Q: What does r²SCAN give for RbNbO3 (rubidium niobate) (R3m, #160)?
A: The formation energy per atom is -2.70 eV/atom.

Task: estimate the r²SCAN result for MgBeSi (P4/nmm).
Answer: formation energy per atom 0.01 eV/atom

Q: What does r²SCAN+rVV10 give for BaTi2O5 (Pnma)?
A: The formation energy per atom is -3.45 eV/atom.

Task: estimate the r²SCAN+rVV10 result for Li2MgH4 (I4/mmm, #139).
Answer: formation energy per atom -0.36 eV/atom

Q: What does r²SCAN give for SrPt3In2 (P6mm, #183)?
A: The formation energy per atom is -0.78 eV/atom.

Task: estimate the r²SCAN result for SrHg2Tl2 (I4/mmm, #139).
Answer: formation energy per atom -0.29 eV/atom

Q: What does r²SCAN give for La2(O2)3 (Pm-3, #200)?
A: The formation energy per atom is -2.21 eV/atom.

Task: estimate the r²SCAN result for Mg2SnP2 (P-3m1, #164).
Answer: formation energy per atom -0.43 eV/atom

Task: estimate the PBE result for FeP4 (iron tetraphosphide) (P2_1/c, #14).
Answer: formation energy per atom -0.35 eV/atom

Q: What does r²SCAN give for NaPdSb (F-43m, #216)?
A: The formation energy per atom is -0.36 eV/atom.

Q: What does r²SCAN give for AgCdVO4 (I-4, #82)?
A: The formation energy per atom is -1.66 eV/atom.

Task: estimate the r²SCAN result for Cd3CrSe4 (P-42m, #111).
Answer: formation energy per atom -0.66 eV/atom

Q: What does HSE06+D3 give for PtSbP (P2_13, #198)?
A: The formation energy per atom is -0.69 eV/atom.

Task: estimate the r²SCAN+rVV10 result for Y2RuCl2 (R-3m).
Answer: formation energy per atom -1.46 eV/atom

Task: estimate the r²SCAN result for VCo (Pm-3m).
Answer: formation energy per atom -0.15 eV/atom

Task: estimate the r²SCAN result for Y2GeO5 (yttrium oxyorthogermanate) (C2/c, #15).
Answer: formation energy per atom -3.18 eV/atom

Task: estimate the r²SCAN result for BaNi2Ge (Pmmn, #59).
Answer: formation energy per atom -0.19 eV/atom

Task: estimate the r²SCAN result for NaTl (sodium thallide) (Fd-3m, #227).
Answer: formation energy per atom -0.17 eV/atom
Measurements on it find a formation enthalpy of -37.65 kJ/mol (quoted from Kubaschewski).

Q: What does r²SCAN+rVV10 give for RbVCl3F3 (P1, #1) (spin polarization neglected)?
A: The formation energy per atom is -2.32 eV/atom.

Task: estimate the PBEsol result for Mg2TiNiH4 (P4/mmm, #123).
Answer: formation energy per atom -0.26 eV/atom

Task: estimate the r²SCAN result for Ba4Zn(PO4)3 (P-3m1, #164).
Answer: formation energy per atom -2.92 eV/atom

Q: What does r²SCAN+rVV10 give for Sr2C6P (P-6m2, #187)?
A: The formation energy per atom is -0.40 eV/atom.

Task: estimate the PBEsol result for LaTiN2 (P4/nmm).
Answer: formation energy per atom -1.59 eV/atom

Q: What does r²SCAN give for Ca2H2Te (P-3m1, #164)?
A: The formation energy per atom is -1.07 eV/atom.